Calculated properties

BaNb2O6 [No. 55] | HSE06 | cell volume per atom 13.8 Å3/atom; vs experimental value: BaNb2O6 (P21/c): volume 13.86 Å³/atom (diffraction)
Bi2Te3-type In2Te3 [R-3m], -2.4% uniaxial strain along [0001] | HSE06+D3(BJ) | N(E) within ~0.2 eV of EF 0.164 states/eV per atom | total energy per atom referenced to zero strain 2.435 meV per atom | uniaxial normal stress (compression negative) -1.132 GPa
NaIn2I3 [No. 71], -4.5% biaxial strain in the (010) plane | MACE-MPA-0 (machine-learned potential) | total energy per atom referenced to zero strain 24.10 meV per atom | half-trace of the in-plane stress tensor (compression negative) -2.362 GPa
TlCdRhBr6 [No. 149], on the lattice of TlCdRhCl6 | r2SCAN (remark: without LO-TO splitting) | top zone-centre optical mode 255 cm^-1
Hf2VC [No. 194] | HSE06 | theoretical band gap 0.00 eV
ScZr3Ge2 [No. 115] | r2SCAN | phonon-limited basal-plane resistivity at 300 K 47.99 μΩ cm | e-ph resistivity at 300 K (I ∥ c) 118.6 μΩ cm | total EPC strength λ 0.528 | mean free path of electrons at 300 K 2.789 nm
PbCl4 [C2/c], at 1.5 GPa | r2SCAN+D3(BJ) | cell volume per atom 27.0 Å3/atom; vs experimental value: PbCl4 (C2/c) at ambient pressure: volume 30.40 Å³/atom (150 K, diffraction)
Ti2W2CN [No. 44] | HSE06 | theoretical band gap 0.00 eV